Crystal  Symmetry  System  lab value  Theory  Remark  Result
Rh2CoNiAl4  #123  -  -  PBE  -  net magnetization 0.0 μ_B/atom
Cd4Se3S  #215  In_{Cd}, 1 in every 16 substituted  -  PW91  doubtful: it includes the strain energy of another functional's geometry  substitutional energy 0.6 eV
Hf2SnSiO8  #119  -  -  PBE  -  hole conductivity effective mass (directional harmonic mean) 3.630 m₀
CuPt-ordered AlGaAs2  R3m  (11-20) surface, 12.2 Å film  -  PBE  -  conduction band minimum below the vacuum level 4.1 eV
InTaS2Se2  #6  -  -  PBE+D3(BJ)  -  volume per atom 23 Å³ per atom
HfTiO4  C2/m  Bi substituting for Ti, 25% Bi  HfTiO4 (orthorhombic, Pbcn): optical gap = 3.42 eV (film, annealed, indirect allowed transition, XPS Hf:Ti 0.38:0.62, optical absorption)  r2SCAN  -  calculated largest gap near EF 2.035 eV; calculated HOMO-LUMO gap 0.000 eV
zincblende GaAs(110) surface  -  film 4.1 angstroms in thickness  bulk GaAs (zincblende, F-43m): band gap = 1.42 eV (300 K, spectroscopic ellipsometry)  PBE0@PBE  -  calculated Eg 2.8 eV
WReS4  #8  -  -  PBE+D3(BJ)  -  volume per atom 17 Å³ per atom